First-principles data

We ran r2SCAN+rVV10 on K2BC3N3 [No. 43] (remark: without LO-TO splitting) and found that its highest optical phonon frequency at Γ is 2159 cm^-1.
When Sb2TeS2 [No. 14] is calculated with r2SCAN+rVV10 (remark: without LO-TO splitting), the highest optical phonon frequency at Γ is 337 cm^-1.
We ran r²SCAN on Rb4WRe2O12 [No. 5] (remark: without LO-TO splitting) and found that its highest optical phonon frequency at Γ is 1004 cm^-1.
When Ca2SbO3(OH)3 [No. 185] is calculated with r²SCAN (remark: without LO-TO splitting), the highest optical phonon frequency at Γ is 2996 cm^-1.
When LiBe3GaS5 [P1] is calculated with r²SCAN (remark: without LO-TO splitting), the highest optical phonon frequency at Γ is 592 cm^-1.
We ran r2SCAN+D4 on 3R β-copper(I) thiocyanate (remark: without LO-TO splitting) and found that its highest optical phonon frequency at Γ is 2203 cm^-1. Experimentally, it has a highest zone-centre phonon of 2173 cm⁻¹ (3-layer polytype, powder, Raman).
We ran r2SCAN+rVV10 on Y5As2O10(N3) [No. 12] (remark: without LO-TO splitting) and found that its highest optical phonon frequency at Γ is 2219 cm^-1.
When thallium magnesium chloride (TlMgCl3) [No. 62] is calculated with r2SCAN+rVV10 (remark: without LO-TO splitting), the highest optical phonon frequency at Γ is 299 cm^-1.
When PbS3 [No. 113] is calculated with r2SCAN+rVV10 (remark: without LO-TO splitting), the highest optical phonon frequency at Γ is 450 cm^-1.
When RbLu2F7 [No. 65] is calculated with r²SCAN (remark: without LO-TO splitting), the highest optical phonon frequency at Γ is 523 cm^-1.
When KLaO2 [R-3m] is calculated with HSE (remark: without LO-TO splitting), the highest optical phonon frequency at Γ is 426 cm^-1.
We ran r²SCAN on CaFe2O4-type strontium yttrium oxide (remark: without LO-TO splitting) and found that its highest optical phonon frequency at Γ is 617 cm^-1.